How well do first-principles methods describe Ag(VO)2(PO4)2 (P21/c)?

### Volume
| source | value | notes |
|---|---|---|
| r²SCAN+U | 12.03 Å³/atom | calculated |
| measured | 12.06 Å³/atom | diffraction |